crystal & space group & case & experiment & theory & remark & result \\
\hline
Cd2SeTe & P3m1 & - & - & PBE0 & - & computed lowest direct band-gap energy E_dir 1.647 eV \\
cubic GeCO4 & F-43m & - & - & hybrid DFT (HSE06) & - & computed lowest direct band-gap energy E_dir 4.922 eV \\
monoclinic GaAlIn2O6 & Cm & biaxial ε_∥ = -0.8%, (001) plane & - & DFT (PBEsol) & - & computed lowest direct band-gap energy E_dir 1.837 eV \\
TiSSe & - & 2D form, isotropic in-plane strain of -2.4% & - & GFN1-xTB (tight binding) & doubtful: the gap is so narrow that the bands may be crossed or inverted & computed lowest direct band-gap energy E_dir 0.158 eV \\
trigonal BiMn2I & P3m1 & - & - & hybrid DFT (HSE06) & - & computed lowest direct band-gap energy E_dir 1.320 eV; maximum spin magnetic moment on a single atom 4.393 μB \\
SnSb2S2Te2 & - & 2D form & - & HSE06@PBE & - & computed lowest direct band-gap energy E_dir 0.599 eV \\
tetragonal Ti2ZrHfO8 & I-4 & at the lattice parameters of HfZrGe2O8 & - & DFT (PBE) & - & computed lowest direct band-gap energy E_dir 3.435 eV \\
monoclinic Sn4Cs2Cl5Br5 & Cm & +2.4% uniaxial deformation along [100] & - & HSE06@PBE & - & computed lowest direct band-gap energy E_dir 3.918 eV \\
tetragonal Ti2CO2 & I-4m2 & biaxial ε_∥ = +2.4%, (110) plane & - & GLLB-SC & - & computed lowest direct band-gap energy E_dir 1.967 eV \\
CdTeMoO6 & - & sheet, -3% uniaxial strain in its plane, at right angles to a shortest lattice vector & - & DFT (r2SCAN) & - & computed lowest direct band-gap energy E_dir 3.586 eV \\
W2TeSe3 & - & 2D form & - & hybrid DFT (HSE06) & - & computed lowest direct band-gap energy E_dir 1.918 eV \\
monoclinic GeSi2 & C2/m & - & - & DFT (PBE) & - & computed lowest direct band-gap energy E_dir 0.633 eV \\
spinel CdY2S4 & Fd-3m & biaxial ε_∥ = +0.5%, (001) plane & - & HSE06@PBE & - & computed lowest direct band-gap energy E_dir 2.128 eV \\
tetragonal PbSi4C5 & I-4 & - & - & PBE0@PBE & - & computed lowest direct band-gap energy E_dir 3.961 eV \\
tetragonal MgCl2 (magnesium chloride) & P42/mnm & biaxial ε_∥ = -1%, (001) plane & unstrained MgCl2 (R-3m): band gap 9.2 eV & GW (G₀W₀@LDA) & - & computed lowest direct band-gap energy E_dir 7.138 eV \\
orthorhombic GeSi3O8 & Pmmm & [001]–[100] shear strain: +2.25% & - & HSE06@PBE & - & computed lowest direct band-gap energy E_dir 5.968 eV \\
delafossite CuInO2 & R-3m & - & - & GW (G₀W₀@PBE) & - & computed lowest direct band-gap energy E_dir 1.635 eV \\
triclinic NbTaAl2N4O2 & P1 & biaxial ε_∥ = +1%, (001) plane & - & HSE06@PBE & - & computed lowest direct band-gap energy E_dir 4.336 eV \\
cubic BaSrTi2O6 (BST50) & Fm-3m & pressure: 7.5 GPa & BaSrTi2O6 (alloy, Pm-3m): smallest direct gap 3.96 eV (film, optical transmittance) & DFT (r2SCAN) & - & computed lowest direct band-gap energy E_dir 2.214 eV \\
LaTa3O9 & C2/m & +1% uniaxial strain along [010] & - & PBE0@PBE & - & computed lowest direct band-gap energy E_dir 5.012 eV \\
trigonal Ga2InLuO6 & P-3m1 & biaxial ε_∥ = -3%, (0001) plane & - & WC & - & computed lowest direct band-gap energy E_dir 1.790 eV \\
α-platinum dioxide & P-3m1 & (0001)-plane biaxial strain: +3.6%, cell clamped out of plane & - & PBE+D3(BJ) & - & computed lowest direct band-gap energy E_dir 1.735 eV \\
orthorhombic GeSi5 & Cmc21 & - & - & rSCAN & - & computed lowest direct band-gap energy E_dir 0.722 eV \\
KNbO3 & Pm-3m & +0.75% biaxial strain in the (001) plane & - & HSE06@PBE & doubtful: a single step from semilocal orbitals may not be sound here & computed lowest direct band-gap energy E_dir 4.024 eV \\